DFT results

## orthorhombic CaLaAuSSe2 (Cmcm), at 2 GPa
PBEsol results
V/N: 23.1 Å³ per atom

## rhombohedral Cd2Fe3Ge (R-3m)
PBEsol results
V/N: 14.3 Å³ per atom

## HfFeAl5 (P4/mmm), at 5 GPa
PBEsol results
V/N: 15.2 Å³ per atom

## CdSn5Te6 (C2/m), +2% biaxial strain in the (001) plane
r2SCAN results
V/N: 32.2 Å³ per atom

## tetragonal Sn4GeTe5 (I4/mmm), +1.5% uniaxial strain along [001]
PET-OMAD-S (machine-learned potential) results
V/N: 30.4 Å³ per atom

## PuAl2 (P6/mmm)
rMS-RPBEl results
remark: not the ground state
V/N: 19.9 Å³ per atom

## PbCl2-type CdF2, +2% biaxial strain in the (010) plane
PBEsol results
V/N: 12.3 Å³ per atom
experimental value: unstrained CdF2 (Fm-3m): volume = 13.03 Å³/atom (diffraction)

## monoclinic Li4SiGeS6 (Cm)
r2SCAN results
V/N: 19.6 Å³ per atom

## orthorhombic B5PN2Sb2 (Imm2)
PET-OMAD-S (machine-learned potential) results
V/N: 11.3 Å³ per atom

## trigonal CoNiW2P4 (P-3m1), at 1.5 GPa
PET-OMat-S (machine-learned potential) results
V/N: 13.3 Å³ per atom

## cubic Pb3GeO (Pm-3m)
PBEsol results
V/N: 24.0 Å³ per atom

## rhombohedral Hf2Zr2N3 (R3m)
PBEsol results
V/N: 13.2 Å³ per atom